According to PET-OMat-S (machine-learned potential), MgIrGa (space group No. 107) (biaxial ε_∥ = +2%, (001) plane) (remark: without LO-TO splitting) has a highest-frequency Γ mode without LO–TO splitting of 309 cm^-1.

According to DFT-LDA, Co2ZrGe2 (space group No. 139) (remark: without LO-TO splitting) has a highest-frequency Γ mode without LO–TO splitting of 345 cm^-1.

According to r²SCAN+D3(BJ), SNF (space group No. 114) (at 1 GPa) (remark: without LO-TO splitting) has a highest-frequency Γ mode without LO–TO splitting of 1165 cm^-1.

According to PET-OMat-S (machine-learned potential), Zn3InAl (space group No. 186) (remark: without LO-TO splitting) has a highest-frequency Γ mode without LO–TO splitting of 259 cm^-1.

At the DFT (PBEsol) level, CuCdAlS3 (space group No. 8) (+2% biaxial (001) strain at constant perpendicular cell length) (remark: without LO-TO splitting) shows a highest-frequency Γ mode without LO–TO splitting of 443 cm^-1.

According to PET-OMat-S+D3(BJ) (machine-learned potential), BeHgSn2As4 (space group No. 82) (remark: without LO-TO splitting) has a highest-frequency Γ mode without LO–TO splitting of 499 cm^-1.

According to DFT (PBEsol), Au2AgSi (space group No. 166) (remark: without LO-TO splitting) has a highest-frequency Γ mode without LO–TO splitting of 290 cm^-1.

According to HSE06 hybrid DFT, WTiSi2 (space group No. 44) (remark: without LO-TO splitting) has a highest-frequency Γ mode without LO–TO splitting of 454 cm^-1.

At the PET-OMAD-S (machine-learned potential) level, Zn4CdS5 (space group I-4m2) (remark: without LO-TO splitting) shows a highest-frequency Γ mode without LO–TO splitting of 329 cm^-1.

According to GFN1-xTB (tight binding), rhombohedral Bi2Se3 (space group R-3m) (-1.2% uniaxial strain along [11-20]) (remark: without LO-TO splitting) has a highest-frequency Γ mode without LO–TO splitting of 209 cm^-1. Experiment gives unstrained Bi2Se3 (R-3m) a highest zone-centre phonon of 174.5 cm⁻¹ (single crystal, Raman scattering).

At the PET-OMat-S (machine-learned potential) level, cobalt phosphosulphide (space group No. 31) (uniaxially strained by -2% along [100]) (remark: without LO-TO splitting) shows a highest-frequency Γ mode without LO–TO splitting of 451 cm^-1.

According to DFT (PBEsol), FrAu3S2 (space group No. 164) (remark: without LO-TO splitting) has a highest-frequency Γ mode without LO–TO splitting of 338 cm^-1.